DFT results

HSEsol run on Al2Ga2In4Sb5As3 (Pm, no. 6) (remark: doubtful: the step to a band edge, which was taken from another method's bands, may not hold here) finished: theoretical band-gap energy = 0.00 eV
HSE06@PBE run on zinc-blende SiGe (F-43m, no. 216) finished: theoretical band-gap energy = 1.07 eV [experimental value: Si0.5Ge0.5 (alloy, amorphous): optical gap 1.43 eV (film, hydrogenated a-Si,Ge:H, about 50 at.% Ge, magnetron sputtered, Tauc plot)]
HSE06@PBE run on orthorhombic SnSe (Pnma, no. 62) finished: theoretical band-gap energy = 0.96 eV [experimental value: band gap 0.89 eV (orthorhombic (GeS-type, Pnma), single crystal, 300 K, optical absorption)]
PBEsol run on HgCdTe2 (110) (Pmc21, no. 26), 8.0 Å thick layer finished: theoretical band-gap energy = 1.00 eV
PBE+D3(BJ) run on PtSn2VS8 (P2, no. 3) finished: theoretical band-gap energy = 0.00 eV
PBEsol run on PbSi5 (110) (C2/m, no. 12), 7.8 Å thick layer finished: theoretical band-gap energy = 0.00 eV
PBEsol run on thorite (ThSiO4), (100) facet, 10.7 Å thick layer finished: theoretical band-gap energy = 4.37 eV
PBEsol run on PtCo (001) (C2/m, no. 12), 17.7 Å thick layer finished: theoretical band-gap energy = 0.00 eV [experimental value: bulk PtCo (phase not stated): band gap 0 eV (metallic, no gap)]
HSEsol run on corundum-type In2O3 (R-3c), (10-11) surface, 9.2 Å film finished: theoretical band-gap energy = 2.15 eV [experimental value: bulk In2O3 (rhombohedral (corundum-type), from the matched diffraction card and hexagonal indexing, R-3c): optical gap 3.08 eV (powder, UV-visible absorption)]
PBEsol run on Sn2F3I (110) (Cmcm, no. 63), 12.2 Å thick layer finished: theoretical band-gap energy = 2.63 eV
PBE0@PBE run on AlIn3N4 (Cm, no. 8) finished: theoretical band-gap energy = 2.04 eV
HSE06 run on alpha-CsCl (110), 14.1 Å thick layer finished: theoretical band-gap energy = 5.42 eV [experimental value: bulk CsCl (Pm-3m): band gap 8.2 eV]